CaFe2O4-type BaLa2O4
functional: DFT-r2SCAN
net magnetic moment: 0.00 μB per atom

RhPtBi2 in P-3m1
functional: OFR2
net magnetic moment: 0.00 μB per atom

α-yttrium pyrosilicate
functional: DFT-PBEsol
net magnetic moment: 0.00 μB per atom

trigonal Hf15N30Sc14 in P-3m1
functional: DFT-r2SCAN
net magnetic moment: 0.00 μB per atom

orthorhombic Ca7CuO16Zn8 in Pmn21
functional: r²SCANh
remark: the magnetic order is undecided
net magnetic moment: 0.03 μB per atom

cubic Ba2In2Te3 in I213
functional: r²SCAN+rVV10
net magnetic moment: 0.00 μB per atom

La3Al2N3 in I4/mmm
functional: DFT-r2SCAN
net magnetic moment: 0.00 μB per atom

Hf4Pt2In5 in P2/m
functional: DFT-r2SCAN
net magnetic moment: 0.00 μB per atom

double perovskite lanthanum cobalt manganite in P21/c
functional: DFT-HSE06
net magnetic moment: 0.60 μB per atom
experimental value: saturation moment per atom = 0.568 μB (powder, 5 K, vibrating-sample magnetometry at 5 T)

monoclinic NiSi3Y3 in C2/m
functional: DFT-r2SCAN
remark: the magnetic order is undecided
net magnetic moment: 0.10 μB per atom

tetragonal InVW in P4/nmm
functional: DFT-r2SCAN
net magnetic moment: 0.00 μB per atom

Bi2Hg3OF10 in P1
functional: r²SCAN+rVV10
net magnetic moment: 0.00 μB per atom

cubic Cu2TiZn in Fm-3m
functional: DFT-r2SCAN
net magnetic moment: 0.00 μB per atom

rhombohedral As7Hg6MoP7 in R3
functional: r²SCAN+rVV10
net magnetic moment: 0.00 μB per atom

cubic BHf2Pt6 in Fm-3m
functional: DFT-r2SCAN
net magnetic moment: 0.00 μB per atom

monoclinic Cu3Hf5In3Pt2Sn2 in Cm
functional: DFT-r2SCAN
net magnetic moment: 0.00 μB per atom

rhombohedral Ca2Lu2O5 in R-3m
functional: DFT-HSE06
net magnetic moment: 0.00 μB per atom

rhombohedral Ca2O6PbZr in R-3
functional: DFT-r2SCAN
net magnetic moment: 0.00 μB per atom

cubic Li17N16Zn15 in I-43m
functional: DFT-r2SCAN
net magnetic moment: 0.00 μB per atom

tetragonal FeLa2O4 in I4/mmm
functional: DFT-r2SCAN
net magnetic moment: 0.00 μB per atom

orthorhombic InMoO4 in Cmmm
functional: r²SCAN+U
remark: the magnetic order is undecided
net magnetic moment: 0.17 μB per atom

Y2Mg2NiCuBi4 in R3m
functional: HSE06+D3
net magnetic moment: 0.00 μB per atom

trigonal gadolinium monoxide in P-3m1
functional: r²SCAN+rVV10
remark: the magnetic order is undecided
net magnetic moment: 0.00 μB per atom

tetragonal Au7Pd in I4/mmm
functional: DFT-r2SCAN
net magnetic moment: 0.00 μB per atom